- MgCdZnO3 (space group P3m1), under biaxial strain of +1% in the (11-20) plane: PBEsol relative change in the (11-20) interplanar spacing -0.864 %
- ordered AlSb0.25P0.25As0.5 (space group Pm), under biaxial strain of -1% in the (001) plane: PBEsol E_strain 2.313 meV atom⁻¹, half-trace of the in-plane stress tensor (compression negative) -1.537 GPa
- Pb5CdTe6 (space group C2/m): WC theoretical band gap 0.27 eV
- Pt (space group Fm-3m): PBE elastic constant C44 75.10 GPa, νH 0.386, polycrystalline longitudinal sound velocity 4.028 km s⁻¹, vt (polycrystal) 1.737 km s⁻¹, elastic Debye temperature θD 233.7 K [experiment: C44 73.4 GPa (single crystal, 300 K, inelastic X-ray scattering), Poisson's ratio 0.39 (fcc, 293 K), longitudinal speed of sound 4.15 km/s, transverse speed of sound 1.67 km/s (polycrystal, 293 K), Debye temperature 225 K (fcc, 298 K)]
- ordered MoS1.75Se0.25 (space group Cm), [010] axis strained uniaxially by +0.5%: r2SCAN+D3(BJ) cell parameter a 25.44 angstrom, unit-cell edge length b 3.201 angstrom, lattice parameter c 5.507 angstrom, volumetric mass density 5.212 g/cm³, avg. NN distance rNN 2.409 angstrom, shortest S–neighbor distance in the first coordination shell 2.390 angstrom
- GaB3N2As2 (space group Pmm2): LDA formation energy per atom 0.03 eV per atom
- VReTe4 (space group P-6m2), at a pressure of 0.5 GPa: LDA magnetization M 0.11 μB/atom
- Cd2AsI (space group R-3m): PET-MAD-S 1.6 (machine-learned potential) formation energy per atom -0.36 eV per atom
- K3MoCl6 (space group Fm-3m): MACE-MPA-0 (machine-learned potential) mean atomic volume 31.9 A^3/atom
- TiVSiGe (space group Pm), under biaxial strain of +1.6% in the (010) plane: LDA D(E) averaged from about 0.2 eV below to about 0.2 eV above EF 0.646 states/eV per atom, Fermi velocity averaged over the Fermi surface 3.332 10⁵ m/s
- Pb2HfNbS6 (space group Pmm2): PBE mean atomic volume 25.4 A^3/atom
- SrCu2O2 (space group I41/amd): PBE mean atomic volume 15.2 A^3/atom